Computed values

With r2SCAN meta-GGA, we obtain for In$_3$LaPt [No. 107] a volume per atom of 24.9 Å3/atom. Calculations on AgBa$_2$Cu [No. 160] (ε$_{biax}$ = -1% in the (11$\bar{2}$0) plane) with r2SCAN meta-GGA yield a volume per atom of 38.5 Å3/atom. Calculations on LiNbO$_2$ (lithium niobite) [No. 160] with r2SCAN meta-GGA yield a volume per atom of 9.6 Å3/atom. Experiment gives LiNbO2 (P63/mmc) a volume of 9.66 Å³/atom (diffraction). Calculations on Sc2In2AlN5 [R-3m] with DFT (PBEsol) yield a volume per atom of 11.2 Å3/atom. With PET-OMAD-S (machine-learned potential), we obtain for Ge$_3$Si$_2$ [No. 166] a volume per atom of 21.5 Å3/atom. With r2SCAN meta-GGA, we obtain for MoW$_3$ [No. 129] a volume per atom of 15.8 Å3/atom. With rVV10, we obtain for Se$_2$Te$_6$TiZr$_3$ [No. 10] (ε$_{biax}$ = +1% in the (001) plane) a volume per atom of 29.8 Å3/atom. With DFT (PBEsol), we obtain for K$_2$Se$_4$TlV [No. 121] (-1% [001] uniaxial strain) a volume per atom of 29.0 Å3/atom. With DFT (PBEsol), we obtain for FeMnNb$_4$Ta$_4$ [No. 65] (+1.6% [010] uniaxial strain) a volume per atom of 16.1 Å3/atom. Calculations on Cd$_2$Hg$_2$S$_3$Te [No. 7] with DFT (PBEsol) yield a volume per atom of 27.1 Å3/atom. With AM05, we obtain for Co3CuAl2 [P4mm] a volume per atom of 11.4 Å3/atom. With PET-OMat-S (machine-learned potential), we obtain for Ga$_5$HfZr$_2$ [No. 107] a volume per atom of 18.2 Å3/atom. Calculations on MgSnO$_3$ (magnesium metastannate) [No. 167] with MACE-MPA-0 (machine-learned potential) yield a volume per atom of 11.8 Å3/atom. Calculations on Cd$_3$Cl$_3$Sb [No. 6] with r2SCAN meta-GGA yield a volume per atom of 33.8 Å3/atom. Calculations on B$_2$NiTi$_2$ [No. 65] with SevenNet-0 (machine-learned potential) yield a volume per atom of 10.6 Å3/atom. Calculations on Al$_3$Bi$_2$GaP$_2$ [No. 160] (ε$_{biax}$ = +0.75% in the (0001) plane) with r2SCAN meta-GGA yield a volume per atom of 26.2 Å3/atom. With r²SCANh, we obtain for CdHg$_3$Te$_4$ [No. 38] a volume per atom of 36.9 Å3/atom. With r2SCAN meta-GGA, we obtain for AlS$_2$Tl [No. 140] a volume per atom of 24.9 Å3/atom. With r²SCAN+SOC, we obtain for Ba2CdBi2 [Cmc21] a volume per atom of 40.3 Å3/atom. Calculations on CsCl-type CaPd with HSE06 hybrid DFT yield a volume per atom of 22.2 Å3/atom. Calculations on Ge$_2$SiSn$_5$ [No. 35] with DFT (PBEsol) yield a volume per atom of 31.4 Å3/atom. With DFT-LDA, we obtain for Al$_4$In$_2$N$_3$Sb$_3$ [No. 156] a volume per atom of 20.0 Å3/atom. With HSE06 hybrid DFT, we obtain for CdMg$_5$O$_8$Zn$_2$ [No. 123] (2.5 GPa) a volume per atom of 9.9 Å3/atom. Calculations on In4BAs5 [R3m] with r2SCAN meta-GGA yield a volume per atom of 25.7 Å3/atom. Calculations on BiLiTe$_2$ [No. 166] with DFT (PBEsol) yield a volume per atom of 28.5 Å3/atom. With DFT (PBEsol), we obtain for MgTiO$_3$ (magnesium titanate) [No. 36] a volume per atom of 10.3 Å3/atom. Experiment gives MgTiO3 (R-3) a volume of 10.25 Å³/atom (diffraction). With HSE06 hybrid DFT, we obtain for Nb$_4$Pd [No. 69] a volume per atom of 17.1 Å3/atom. Calculations on AsGaSr [No. 156] with AM05 yield a volume per atom of 25.4 Å3/atom. Calculations on Ag5Sn [P-62m] (+1% biaxial strain in the (0001) plane) with PET-OMat-S (machine-learned potential) yield a volume per atom of 19.0 Å3/atom. Calculations on CuPd$_2$Sn [No. 139] (ε$_{biax}$ = -4.5% in the (010) plane) with r²SCAN+SOC yield a volume per atom of 15.1 Å3/atom. With PET-OMAD-S (machine-learned potential), we obtain for In$_4$LuS$_8$Sc [No. 12] a volume per atom of 23.6 Å3/atom. Calculations on CuNiTe [No. 216] (ε$_{biax}$ = -1% in the (001) plane) with PET-OMat-S (machine-learned potential) yield a volume per atom of 16.8 Å3/atom.